{"compound": "InI", "system": "(001) film, about 12 Å thick", "method": "RPBE+D3", "conduction band minimum below the vacuum level [eV]": 3.27}
{"compound": "InGaSe2", "space_group": "Cm", "system": "sheet, 4 layers", "method": "rVV10", "remark": "doubtful", "conduction band minimum below the vacuum level [eV]": 4.55}
{"compound": "rhombohedral ordered AlP0.5As0.5(11-20) slab", "space_group": "R3m", "system": "film thickness 3.9 Å", "method": "DFT (PBEsol)", "conduction band minimum below the vacuum level [eV]": 3.83}
{"compound": "monoclinic HfPtS4", "space_group": "P2/m", "system": "ultrathin sheet, 1 monolayer", "method": "DFT (PBEsol)", "conduction band minimum below the vacuum level [eV]": 5.23}
{"compound": "AlBN2", "system": "ultrathin sheet", "method": "SCAN", "conduction band minimum below the vacuum level [eV]": 1.69}
{"compound": "trigonal LaO3Y(11-20) slab", "space_group": "P3m1", "system": "film thickness 5.7 Å", "method": "DFT (PBEsol)", "conduction band minimum below the vacuum level [eV]": 1.32}
{"compound": "monoclinic Si(100) slab", "space_group": "C2/m", "system": "10.4 Å slab, dangling bonds saturated with H", "method": "HSE06@PBE", "conduction band minimum below the vacuum level [eV]": 3.46}
{"compound": "beta-N4Si3(0001) slab", "space_group": "P6_3/m", "system": "film thickness 5.9 Å", "method": "HSE06@PBE", "conduction band minimum below the vacuum level [eV]": 3.41, "experiment": "N4Si3 (amorphous): electron affinity 2.1 eV"}
{"compound": "In2Ga2P3Bi", "space_group": "Cm", "system": "(010) surface, 8.2 Å film", "method": "DFT (PBEsol)", "conduction band minimum below the vacuum level [eV]": 3.84}
{"compound": "orthorhombic Ca2O4Sn(010) slab", "space_group": "Pbam", "system": "film thickness 9.7 Å", "method": "PBE+D3(BJ)", "conduction band minimum below the vacuum level [eV]": 2.58}
{"compound": "ordered In0.5Al0.5P", "system": "(11-20)-oriented film, around 8 Å thick, {110} surface in the parent cubic setting", "method": "r2SCAN meta-GGA", "conduction band minimum below the vacuum level [eV]": 3.99}
{"compound": "ZrSiC2", "space_group": "R3m", "system": "(11-20) surface, 9.9 Å film", "method": "HSE06@PBE", "conduction band minimum below the vacuum level [eV]": 2.49}
{"compound": "rhombohedral BiSbSe4Sn", "space_group": "R3m", "system": "ultrathin sheet, layer count 2", "method": "PBE0", "remark": "doubtful", "conduction band minimum below the vacuum level [eV]": 4.71}
{"compound": "3C-CSi(110) slab", "system": "10.8 Å slab, dangling bonds saturated with H", "method": "HSE06@PBE", "conduction band minimum below the vacuum level [eV]": 2.90}
{"compound": "As2Sb2SeTe5", "system": "ultrathin sheet", "method": "DFT (PBEsol)", "remark": "doubtful", "conduction band minimum below the vacuum level [eV]": 4.47}
{"compound": "trigonal Al3AsN2(11-20) slab", "space_group": "P3m1", "system": "film thickness 8.2 Å", "method": "DFT (PBEsol)", "conduction band minimum below the vacuum level [eV]": 4.12}
{"compound": "rhombohedral AlGaO3(11-20) slab", "space_group": "R-3", "system": "film thickness 7.3 Å", "method": "HSE06@PBE", "conduction band minimum below the vacuum level [eV]": 4.31}
{"compound": "tetragonal Ga2S4Zn(101) slab", "space_group": "I-42m", "system": "film thickness 9.3 Å", "method": "r2SCAN meta-GGA", "conduction band minimum below the vacuum level [eV]": 4.01}
{"compound": "α-GeSe", "system": "ultrathin sheet, layer count 4", "method": "rev-vdW-DF2", "conduction band minimum below the vacuum level [eV]": 3.90, "experiment": "GeSe (Pnma): electron affinity 4.27 eV (ionisation energy less the band gap)"}
{"compound": "In2SeS", "space_group": "R3m", "system": "sheet, 2 layers", "method": "PBE0@PBE", "remark": "doubtful", "conduction band minimum below the vacuum level [eV]": 3.97}
{"compound": "rhombohedral AsBeK4P(11-20) slab", "space_group": "R3m", "system": "film thickness 8.5 Å", "method": "DFT-LDA", "conduction band minimum below the vacuum level [eV]": 2.25}
{"compound": "monoclinic MoS3Se3W2", "space_group": "Cm", "system": "ultrathin sheet, layer count 2", "method": "PBE+D3(BJ)", "remark": "doubtful", "conduction band minimum below the vacuum level [eV]": 3.65}
{"compound": "In8Te4Se3S", "system": "sheet", "method": "DFT (PBEsol)", "remark": "doubtful", "conduction band minimum below the vacuum level [eV]": 4.21}
{"compound": "trigonal MgSSeZn(11-20) slab", "space_group": "P3m1", "system": "film thickness 4.0 Å", "method": "r2SCAN meta-GGA", "conduction band minimum below the vacuum level [eV]": 2.98}
{"compound": "monoclinic ordered Si0.5Sn0.5(010) slab", "space_group": "Cm", "system": "4.2 Å slab, dangling bonds saturated with H", "method": "r2SCAN meta-GGA", "conduction band minimum below the vacuum level [eV]": 3.05}
{"compound": "tetragonal GaLiS2(110) slab", "space_group": "I-42d", "system": "film thickness 4.0 Å", "method": "DFT (PBE)", "conduction band minimum below the vacuum level [eV]": 3.35}
{"compound": "rhombohedral Bi2SeTe2", "space_group": "R-3m", "system": "ultrathin sheet, layer count 3", "method": "PBE0@PBE", "conduction band minimum below the vacuum level [eV]": 4.37}
{"compound": "2H-Te2W", "space_group": "P6_3/mmc", "system": "ultrathin sheet, layer count 3", "method": "DFT-LDA", "conduction band minimum below the vacuum level [eV]": 3.94}
{"compound": "CdI2-type HfSe2", "system": "ultrathin sheet, 1 monolayer", "method": "r²SCAN+rVV10", "conduction band minimum below the vacuum level [eV]": 4.98}
{"compound": "orthorhombic MnO3Se(100) slab", "space_group": "Pnma", "system": "film thickness 9.0 Å", "method": "DFT-LDA", "remark": "not the ground state", "conduction band minimum below the vacuum level [eV]": 4.56}
{"compound": "rhombohedral AlBiInSb(11-20) slab", "space_group": "R3m", "system": "film thickness 9.2 Å", "method": "HSE06 hybrid DFT", "conduction band minimum below the vacuum level [eV]": 3.66}
{"compound": "monoclinic ordered Ga0.4Al0.6As(11-20) slab", "space_group": "Cm", "system": "film thickness 6.0 Å", "method": "DFT (PBEsol)", "conduction band minimum below the vacuum level [eV]": 5.04}